Computed values

Calculations on the nickel monosilicide (0 1 1) surface in Pnma, orthorhombic (outer planes as cut: Ni2/Si2/Si2/Ni2 at depths of 0.0/0.8/1.7/2.5 Å, axes: 5.2 × 3.4 × 5.6 Å) with rev-vdW-DF2 (remark: not checked against measurements) yield a WF of 4.68 eV. As measured, NiSi (Pnma) has a work function of 4.84 eV.

Calculations on the (110) surface of Mo3Al in Pm-3n (outer planes as cut: Mo2/Mo2/Al2/Mo2 at depths of 0.0/0.9/1.8/2.6 Å) with RPBE//rev-vdW-DF2 (remark: not checked against measurements) yield a WF of 4.21 eV.

With optB88-vdW//rev-vdW-DF2, we obtain for the vanadium disilicide (10-10) surface in P6_222, hexagonal (outer planes as cut: Si2/V/Si2/Si at depths of 0.0/0.6/1.3/1.9 Å) (remark: not checked against measurements) a WF of 4.91 eV. Experimentally, VSi2 (P6222) has a work function of 3.2 eV (298 K).

Calculations on the copper (2 1 0) surface in Fm-3m, cubic (vicinal to (110), no surface reconstruction) with DFT (PBEsol) (remark: not checked against measurements) yield a WF of 4.41 eV. In the lab, it shows a work function of 4.37 eV ((210) face).

Calculations on a (1 0 0) slab of rhodium silicide Rh2Si in Pnma, orthorhombic (outer planes as cut: Rh/Rh/Rh/Rh at depths of 0.0/0.7/1.0/1.7 Å, axes: 5.5 × 3.9 × 7.4 Å) with rev-vdW-DF2 (remark: not checked against measurements) yield a WF of 4.65 eV.

With LDA on rescaled PBEsol geometries, we obtain for the nickel monoaluminide (3 0 1) surface in Pm-3m, cubic (unreconstructed stepped surface with Al-terminated (100) terraces, edge termination favoured by PBEsol at midpoint chemical potentials, minimum coordination number 8 (on Al), Al-deficient by 0.5 atoms per period vs. bulk and terraces) (remark: not checked against measurements) a WF of 4.40 eV. As measured, NiAl (Pm-3m) has a work function of 4.8 eV (single crystal, (110) face).

With RPBE on rescaled PBEsol geometries, we obtain for the nickel disilicide (3 3 1) surface (fluorite structure, unreconstructed, terrace ending in a whole Si-Ni-Si layer, vicinal to (111), second lowest-energy edge termination in PBEsol at midway chemical potentials, whose least coordinated atom is Ni with 4 neighbours, with 1 fewer Si atom per period than the crystal and its terraces would have) (remark: not checked against measurements) a WF of 4.52 eV.

With r²SCAN+rVV10 on rescaled PBEsol geometries, we obtain for the (30-31) surface of Ru in P63/mmc (unreconstructed, terrace ending in a close pair of planes, vicinal to (10-10), second lowest-energy edge termination in PBEsol, whose least coordinated atom is Ru with 6 neighbours) (remark: not checked against measurements; run without spin, though a magnetic state lies lower) a WF of 4.53 eV. In the lab, Ru (hexagonal close packed, P63/mmc) shows a work function of 4.71 eV.

Calculations on the titanium monosilicide (1 1 1) surface in Pnma, orthorhombic (outer planes as cut: Si/Si/Ti/Si at depths of 0.0/0.3/1.0/1.1 Å, axes: 6.5 × 3.6 × 5.0 Å) with r²SCAN+rVV10//rev-vdW-DF2 (remark: not checked against measurements) yield a WF of 4.75 eV.

With RPBE on rescaled PBEsol geometries, we obtain for the (3 2 -3) surface of MoSi2 (C11b structure, unreconstructed, vicinal to (110)) (remark: not checked against measurements) a WF of 4.09 eV.

Calculations on Ir(111) with Ag in a quarter of its top layer with r²SCAN+rVV10 (remark: the added element's arrangement is assumed) yield a WF of 5.38 eV.

With RPBE//rev-vdW-DF2, we obtain for the vanadium trialuminide (1 0 1) surface in I4/mmm, tetragonal (outer planes as cut: V/Al/Al/Al at depths of 0.0/0.9/1.7/2.6 Å, axes: 3.8 × 3.8 × 8.3 Å) (remark: not checked against measurements) a WF of 3.47 eV.